Formula; Symmetry; System; Functional; Remark; Result; experiment
orthorhombic intermetallic Co5RuAl6; Cmmm; -; PET-OMat-S (machine-learned potential); without LO-TO splitting; top optical phonon 411 cm⁻¹; -
tetragonal intermetallic Ru6CoNi3; P4mm; -3.6% (001) biaxial strain; GGA-PBEsol; -; "density of states within about 0.2 eV of the Fermi level 1.306 states/eV per atom; spin polarisation near the Fermi level -2.85 %; energy relative to the unstrained cell 47.05 meV/atom; mean in-plane stress, positive in tension -18.34 GPa"; -
tetragonal In4GeS3; I4/mmm; -; r²SCAN; -; volume 22.1 Å³ per atom; -
tetragonal intermetallic MnCoZn2; I4/mmm; under 3 GPa; r²SCAN; -; "elastic constant C33 200.1 GPa; elastic constant C44 101.1 GPa; largest spin moment on one atom 3.645 μB"; -
trigonal indium hafnium nitride In2Hf3N4; P-3m1; -; PET-OMat-S (machine-learned potential); -; volume 13.8 Å³ per atom; -
hexagonal zirconium telluride Zr2Te; P6_3/mmc; lattice fixed to that of Ti2Te; GGA-PBEsol; -; "density of states within about 0.2 eV of the Fermi level 0.440 states/eV per atom; shear modulus (Hill average) 48.77 GPa; Young's modulus (Hill average) 135.1 GPa; elastic constant C11 224.0 GPa; elastic constant C12 158.8 GPa; elastic constant C13 177.8 GPa"; -
TiCo6Ge6; P6/mmm; -3% uniaxial strain along [11-20], other dimensions held; r²SCAN; doubtful: the average over energy may be far from the value at the Fermi level itself, and can even change the other way; density of states within about 0.4 eV of the Fermi level 0.638 states/eV per atom; -
Sc2Rh4PbAl; P4/mmm; -; rev-vdW-DF2; -; density of states within about 0.2 eV of the Fermi level 0.314 states/eV per atom; -
trigonal NbTaSi3C5; P3m1; -2% [1-100] uniaxial strain; SevenNet-0 (machine-learned potential); -; "energy relative to the unstrained cell 3.201 meV/atom; uniaxial stress, positive in tension -4.304 GPa"; -
wurtzite InSb; P63mc; +2.4% uniaxial strain along [0001], other dimensions held; GGA-PBEsol; -; "energy relative to the unstrained cell 5.128 meV/atom; uniaxial stress, positive in tension 1.948 GPa"; -
tetragonal strontium copper germanide SrCu4Ge3; P4/mmm; -; r²SCAN; -; bulk modulus 91 GPa; -
huntite-type Al3YB4O12; -; under 16 GPa; GLLB-SC; doubtful; hole mass (harmonic mean over directions) 4.021 m_e; -
trigonal Sn2Ti2S7Se; P3m1; -; r2SCAN+D3(BJ); -; volume 21.5 Å³ per atom; -
triclinic sodium indium antimonide NaInSb; P1; -; GGA-PBEsol; -; "lattice constant a 4.468 Å; lattice constant b 5.849 Å; lattice constant c 7.697 Å; density 4.724 g/cm³; mean distance to the nearest neighbour 2.972 Å"; -
rhombohedral titanium telluride Ti3Te4; R-3; biaxially strained by +2% in the (0001) plane, cell otherwise fixed; GGA-PBEsol; -; computed band gap 0.00 eV; -
trigonal Ga2In2PSb3; P3m1; -0.8% (0001) biaxial strain; r²SCAN; -; strain normal to the (0001) plane 0.359 %; -
tetragonal MgAg2SiTe4; I-4; -; B3LYP; -; computed band gap 2.08 eV; -
hexagonal intermetallic MnGa2Al6; P-62m; -; HSE; -; bulk modulus 93 GPa; -
Ag3Cu3Pt; Cmcm; -0.5% biaxial strain in the (100) plane; optPBE-vdW; -; volume 15.1 Å³ per atom; -
monoclinic GaInAl4P4As2; Cm; -; r²SCAN; -; volume 22.0 Å³ per atom; -
coronene (C24H12); -; under 1 GPa; r2SCAN+D3(BJ)-ATM; -; computed band gap 2.43 eV; C24H12 (P21/c): optical gap 2.8 eV (film, 100 nm, electron energy-loss spectroscopy)
orthorhombic scandium zinc nitride Sc3ZnN; Cmcm; -; HSE; -; energy of formation -0.97 eV per atom; -
rhombohedral indium nickel fluoride InNiF6; R-3; spins antiparallel between neighbouring (10-10) planes; GGA-PBEsol; -; "density 4.791 g/cm³; mean distance to the nearest neighbour 1.883 Å"; -
trigonal tungsten molybdenum oxide WMo2O8; P-3m1; +2% (001) biaxial strain; r2SCAN-L; -; density of states within about 0.4 eV of the Fermi level 0.310 states/eV per atom; -